Simulation summary

Compound & Space group & Case & Method & Remark & Result & measured \\
\hline
MgP2O6 & C2/m & - & PBEsol & - & extinction coefficient at 193 nm 0.105 & - \\
C10H8N2 & P21/c, No. 14 & under 4.5 GPa pressure & PBEsol+D3(BJ) & - & mean electron effective mass 4.01 electron masses & - \\
HfCoGa5 & P4/mmm & - & HSE06 & - & density of states within about 0.2 eV of the Fermi level 0.298 states/eV per atom & - \\
RhFeBi2O8 & Cmmm, No. 65 & - & PBEsol & - & net magnetic moment 0.14 μB per atom & - \\
CaMgGa4 & P6/mmm & - & PBEsol & - & density of states within about 0.2 eV of the Fermi level 0.390 states/eV per atom & - \\
β-Cr2N & P-31m & at 8 GPa & r2SCAN & - & volume 9.3 Å³ per atom & Cr2N (P-31m) at ambient pressure: volume = 9.97 Å³/atom (diffraction) \\
Co3Cu5 & P4/mmm, No. 123 & - & HSE06 & - & density of states within about 0.2 eV of the Fermi level 0.329 states/eV per atom; spin polarisation near the Fermi level -45.94 %; largest spin moment on one atom 2.149 μB & - \\
UIr2Ge2 & I4/mmm & +2% biaxial strain in the (001) plane & r2SCAN & not the ground state; doubtful & lowest optical phonon at the zone centre (negative if imaginary) 84.56 cm⁻¹ & - \\